First-principles data

crystal & space group & case & method & average volume per atom [A^3/atom] & expt. \\
\hline
CoNi$_{3}$Al$_{4}$ & Im$\bar{3}$m, #229 & - & MEAM (force field) & 11.9 & - \\
zinc-blende InSb & - & under an applied pressure of 6 GPa & PBEsol & 31.1 & InSb (F-43m) at ambient pressure: volume 33.85 Å³/atom (diffraction) \\
PtCu & P$\bar{6}$m2, #187 & - & r2SCAN & 13.7 & - \\
rock-salt BaTe & Fm-3m & - & PBEsol & 41.8 & volume 42.62 Å³/atom (diffraction) \\